Computed values

| compound | space group | case | method | remark | result | expt. |
|---|---|---|---|---|---|---|
| ScAlN2 | R-3m | -1.6% uniaxial strain along [11-20] | DFT-r2SCAN | without LO-TO splitting | top optical phonon 710 cm-1 | - |
| rhombohedral rubidium thallium selenide RbTlSe | R3m | - | HSE12s+SOC | - | mean electron mass 0.42 m_e | - |
| orthorhombic Cu4AgIn intermetallic | Cmmm | - | DFT-r2SCAN | - | energy of formation 0.04 eV/atom | - |
| monoclinic cadmium mercury zinc telluride Cd3HgZn2Te6 | Cm | +3% biaxial strain in the (100) plane | DFT-PBEsol | without LO-TO splitting | top optical phonon 170 cm-1 | - |
| PdTe2 | P-3m1 | - | r2SCAN+rVV10 | - | volume 24.6 Å³/atom | volume 23.90 Å³/atom (113 K, diffraction) |
| LaAuOS | Cmme | - | DFT (LDA) | - | lowest optical phonon at the zone centre (negative if imaginary) 39.41 cm⁻¹ | - |
| chalcopyrite AgGaS2 | I-42d | +1.5% uniaxial strain along [001] | N12 | without LO-TO splitting | top optical phonon 353 cm-1 | unstrained AgGaS2 (I-42d): highest zone-centre phonon 368.3 cm⁻¹ (E(TO) mode) |
| tetragonal Zr2MgIn intermetallic | I4/mmm | - | DFT (LDA) | - | computed band gap 0.00 eV | - |
| cubic strontium titanium aluminum oxide Sr2TiAlO6 | Fm-3m | - | DFT-PBEsol | - | density of states within about 0.2 eV of the Fermi level 0.444 states/eV per atom; shear modulus (Hill average) 104.4 GPa; Young's modulus (Hill average) 260.9 GPa; elastic constant C11 307.9 GPa; elastic constant C12 105.8 GPa; elastic constant C44 106.7 GPa | - |
| monoclinic As2 In4 N1 P1 | Cm | at 0.5 GPa | DFT-PBEsol | - | computed band gap 0.00 eV | - |
| KCdYF6 | P312 | - | AM05 | doubtful: it includes the strain energy of another functional's geometry | energy of formation -3.10 eV/atom | - |
| tetragonal InY2Ag intermetallic | P4/mmm | - | DFT (LDA) | - | energy of formation -0.50 eV/atom | - |
| tetragonal La1 Nb1 O8 Si2 | I-4 | - | DFT-r2SCAN | without LO-TO splitting | top optical phonon 854 cm-1 | - |
| trigonal Hf2 S3 Te1 | P3m1 | - | rVV10 | - | lowest optical phonon at the zone centre (negative if imaginary) 17.27 cm⁻¹ | - |
| NbNiCo4 | F-43m | on the lattice of NbRhCo4 | WC | - | density of states within about 0.2 eV of the Fermi level 1.761 states/eV per atom; spin polarisation near the Fermi level -67.49 %; largest spin moment on one atom 1.084 μB | - |
| HfTaNiSi3 | Amm2 | - | MACE-MPA-0 (machine-learned potential) | - | lowest optical phonon at the zone centre (negative if imaginary) 92.67 cm⁻¹ | - |
| tetragonal Al3 As2 P1 | I-4m2 | -0.8% biaxial strain in the (110) plane | GFN1-xTB (tight binding) | - | lowest optical phonon at the zone centre (negative if imaginary) 60.77 cm⁻¹ | - |
| Na2InAlSe2S2 | C2 | - | DFT-PBEsol | - | energy of formation -0.97 eV/atom | - |
| tetragonal Al4 As2 P1 Sb1 | P-42m | - | DFT-PBEsol | - | mean electron mass 0.18 m_e | - |
| rhombohedral La2 Mg1 O6 Si1 | R-3 | - | HSE06+BSE | - | refractive index at 589 nm with excitons 2.141 | - |
| orthorhombic Ta2Al3Co3 intermetallic | C222 | - | PET-OMat-S (machine-learned potential) | - | volume 14.0 Å³/atom | - |
| monoclinic Ag2 Br1 H6 I1 N2 | Pm | - | DFT-r2SCAN | - | mean electron mass 0.38 m_e | - |
| tetragonal molybdenum ruthenium rhodium silicide MoRuRhSi | I4/mmm | - | DFT-PBEsol | - | bulk modulus 289 GPa | - |
| hexagonal tungsten hafnium telluride WHf3Te8 | P-6m2 | - | rSCAN | doubtful: it includes the strain energy of another functional's geometry | energy of formation -0.61 eV/atom | - |